Computed values

Q: What does evGW0@r²SCAN give for GeBi2Sb2Te7 (P-3m1)?
A: The calculated band-gap energy is 0.7 eV.

Task: estimate the GGA-PBEsol result for MgCuSb2 (P4/nmm).
Answer: calculated band-gap energy 0.0 eV

Task: estimate the r²SCAN+D3(BJ) result for ReNbS4 (R3m) (lattice parameters set to ReVS4 values).
Answer: calculated band-gap energy 0.0 eV
Experimentally, ReNbS4 (alloy, P-6m2) has an optical gap of 1.03 eV (1 layer, FTIR absorption onset).

Task: estimate the BEEF-vdW result for CuHg2GaS4 (Fmm2) (remark: doubtful: the gap is so narrow that the bands may be crossed or inverted).
Answer: calculated band-gap energy 0.1 eV

Task: estimate the r²SCAN+rVV10 result for C18H4I4N4S4 (P-1) (P = 4 GPa).
Answer: calculated band-gap energy 1.3 eV

Task: estimate the HSE06+D3(BJ) result for C2F3N (P21/c) (P = 1.5 GPa).
Answer: calculated band-gap energy 8.6 eV

Task: estimate the HSE result for SrNiGa6 (P4/mmm).
Answer: calculated band-gap energy 0.0 eV

Q: What does WC give for ScSb2O4Cl (P4/mmm) (on the lattice of LuSb2O4Cl)?
A: The calculated band-gap energy is 0.8 eV.